DFT results

Q: What does HSEsol give for a sheet of PtSnMoSe6 (space group R3) (2 layers) (remark: doubtful: the cells may differ in a second way, such as a distortion that only some of them made, so their differences needn't come from the stated change)?
A: The theoretical smallest direct gap is 0.662 eV.

Q: What does PBE give for the (010) surface of In3PAsSb (space group Imm2) (4.4 Å film)?
A: The theoretical smallest direct gap is 0.961 eV.

In the lab, bulk C (diamond, Fd-3m) shows a smallest direct gap of 7.3 eV (298 K).
Q: What does PBE0@PBE give for the (1 1 1) surface of C (space group Fd-3m, no. 227) (14.4-Å-thick slab passivated with hydrogen)?
A: The theoretical smallest direct gap is 3.934 eV.

Q: What does LDA give for a (001)-oriented slab of NaAsF6 (~8 Å thick, indexed on the ordered crystal's axes, outermost F replaced by Br)?
A: The theoretical smallest direct gap is 2.746 eV.

Task: estimate the PBEsol result for SnSi2Ge3 (space group Imm2).
Answer: theoretical smallest direct gap 0.523 eV

Measurements on Na3Bi (monolayer (single triple layer), (001) oriented, P63/mmc) find a band gap of 0.44 eV (monolayer, film, 5 K, scanning tunnelling spectroscopy).
Q: What does r2SCAN give for the (0001) surface of hexagonal Na3Bi (space group P63/mmc, no. 194) (slab thickness = 4.8 Å)?
A: The theoretical smallest direct gap is 0.584 eV.

When bulk CuInSe2 (chalcopyrite, I-42d) is measured, the band gap is 1.0 eV (298 K).
Task: estimate the PBE result for the (1 1 0) surface of α-CuInSe2 (slab thickness = 4.2 Å).
Answer: theoretical smallest direct gap 1.234 eV

Q: What does HSE06@PBE give for the (11-20) surface of AlBNP (space group P3m1) (6.3 Å film)?
A: The theoretical smallest direct gap is 2.717 eV.

Experiment gives bulk GeO2 (hexagonal, quartz type, P3121) a band gap of 6.6 eV.
Task: estimate the PBE result for the (0001) surface of α-quartz GeO2 (space group P3221) (5.8 Å film).
Answer: theoretical smallest direct gap 2.060 eV

Task: estimate the PBEsol result for AlSc4N5 (space group I4/m, no. 87).
Answer: theoretical smallest direct gap 1.071 eV

Task: estimate the r2SCAN result for AlOCl (space group Pmmn, no. 59).
Answer: theoretical smallest direct gap 6.853 eV

In the lab, GaP0.5As0.5 (alloy, F-43m) shows a smallest direct gap of 2.04 eV (polycrystal, 1e+17 carriers per cm³, 300 K, electroreflectance).
Q: What does PBEsol give for Ga2PAs (space group P3m1, no. 156)?
A: The theoretical smallest direct gap is 0.822 eV.